La2OSeF2 (R-3m): theory against experiment

Lattice constant a. Calculations give 4.154 Å with DFT (r2SCAN) and 4.146 Å with hybrid DFT (HSE06). Measurements give 4.181 Å (single crystal, single-crystal X-ray diffraction).

Lattice constant c. Calculations give 44.6 Å with hybrid DFT (HSE06) and 44.63 Å with DFT (r2SCAN). Experiment gives 44.782 Å (single crystal, single-crystal X-ray diffraction).